DFT results

Compound	Space group	System	Method	Remark	Volume per atom [Å³/atom]	lab value
trigonal As2Au2CaLa	#164	-	DFT-LDA	-	22.0	-
tetragonal Nb2Pb	#139	-	DFT-LDA	-	19.2	-
cubic LaMoO6Ra2	#225	-	DFT (r2SCAN)	-	16.4	-
Ga2AlB2N5	Cm	-	r²SCAN+D3(BJ)	-	8.8	-
Sc8Se7S5	C2	-	DFT (r2SCAN)	-	23.0	-
tetragonal NbO4Sr2	#139	-1% uniaxial deformation along [110]	r²SCAN+SOC	-	14.5	-
trigonal Hf2Se6Sn	#164	-	r²SCAN+rVV10+SOC	-	25.6	-
tetragonal C3Si2Ti	#119	+1.5% uniaxial deformation along [001]	DFT-LDA	-	11.1	-
monoclinic FeMnPt2	#12	-	hybrid DFT (HSE06)	doubtful: the cell isn't fully relaxed	14.9	-
Li5AgCu4	Cmmm	-	DFT-LDA	-	12.6	-
rhombohedral ordered In0.8Al0.2As0.8Sb0.2	#160	-	PET-MAD-S 1.6 (machine-learned potential)	-	28.6	-
Cr3Ge	Pm-3m	-	hybrid DFT (HSE06)	-	11.9	-
orthorhombic Au2GaLaZn	#22	-	DFT (r2SCAN)	-	21.0	-
rhombohedral CuNiYZn	#160	-	DFT (r2SCAN)	-	16.9	-
KCuO	I4/mmm	-1.5% biaxial strain in the (001) plane	hybrid DFT (HSE06)	-	19.7	unstrained KCuO (I4/mmm): volume = 19.82 Å³/atom (diffraction)
ZrTaRu2	Fm-3m	-	TM	-	16.3	-
monoclinic AgSSb	#12	-	WC	doubtful: it relaxed to a cell whose proportions differ from the given one's by over 8%	22.6	-
rhombohedral C3Hf2Nb3Ti	#146	-	HSE12	-	14.4	-
SnSiO4	Cmmm	-1% uniaxial strain along [001]	DFT (r2SCAN)	-	9.8	-
ZnIn2Se4	P-42m	-	hybrid DFT (HSE06)	-	27.6	ZnIn2Se4 (I-4): volume = 26.60 Å³/atom (diffraction)
rhombohedral InO3Sc	#155	-	PET-MAD-S 1.6+D3(BJ) (machine-learned potential)	-	12.1	-
α-SSn	-	-2.25% uniaxial deformation along [010]	PET-MAD-S 1.6 (machine-learned potential)	-	25.3	unstrained SSn (Pnma): volume = 24.19 Å³/atom (diffraction)
orthorhombic GaHfTi2	#47	-	hybrid DFT (HSE06)	-	17.7	-
tetragonal AlGaPt5	#123	-	DFT (PBEsol)	-	15.4	-